C5H6BiCl4N (Cc): theory against experiment

### Volume
| source | value | notes |
|---|---|---|
| r2SCAN+rVV10 | 15.11 Å³/atom | calculated |
| experiment | 15.42 Å³/atom | 298 K, diffraction |